DFT results

We ran HSE on Mg4Ti3O10 (space group C2/c) and found that its atomic volume is 10.9 Å3/atom.
We ran r²SCAN on tetragonal GeS2 (space group I-42d) and found that its atomic volume is 24.3 Å3/atom. As measured, it has a volume of 22.88 Å³/atom (diffraction).
We ran r2SCAN+rVV10 on Cu2MgSiSe4 (space group I-42m) and found that its atomic volume is 21.7 Å3/atom. In experiments on Cu2MgSiSe4 (Pmn21), the volume is 21.98 Å³/atom (293 K, diffraction).
When orthorhombic barium gallium nitride (Ba3Ga2N4) (space group Pnna) is calculated with r²SCAN, the atomic volume is 18.2 Å3/atom. When it is measured, the volume is 18.23 Å³/atom (diffraction).
When orthorhombic titanium nitride (Ti5N6) (space group Cmmm) is calculated with r²SCAN, the atomic volume is 9.9 Å3/atom.
We ran r²SCAN on cubic intermetallic Fe7Pt (space group Im-3m) and found that its atomic volume is 12.3 Å3/atom.
When triclinic Ag23InBAs7S32 (space group P1) is calculated with r2SCANh, the atomic volume is 22.2 Å3/atom.
We ran r²SCAN on hexagonal Hf10C6As5 (space group P6_3/mmc) and found that its atomic volume is 15.3 Å3/atom.
We ran r²SCAN on CoOs3Si4 (space group R3) and found that its atomic volume is 12.8 Å3/atom.
When tetragonal zirconium niobium nitride (Zr4NbN5) (space group I4/mmm) is calculated with r²SCAN, the atomic volume is 11.8 Å3/atom.
When trigonal lanthanum titanium oxide (La4Ti3O12) (space group P-3) is calculated with r²SCAN, the atomic volume is 12.6 Å3/atom. In the lab, La4Ti3O12 (R-3) shows a volume of 12.33 Å³/atom (diffraction).
When trigonal indium chromium titanium nitride (In2Cr2Ti7N8) (space group P-3m1) is calculated with r²SCAN, the atomic volume is 11.1 Å3/atom.